| Compound | Space group | Theory | Result | lab value |
|---|---|---|---|---|
| Na2SeO4 | Fd-3m | r2SCAN meta-GGA | volume 12 Å³/atom | Na2SeO4 (Fddd): volume 13.94 Å³/atom (diffraction) |
| MoSeS | R-3m | r2SCAN+D4 | formation energy -0.9 eV/atom | - |
| orthorhombic SiSe₂ | Ibam | HSE06 hybrid DFT | calculated least direct gap 2.86 eV | - |
| MnSrCl₄ | I4₁/a | r2SCAN+U+rVV10 | formation energy -2.2 eV/atom | - |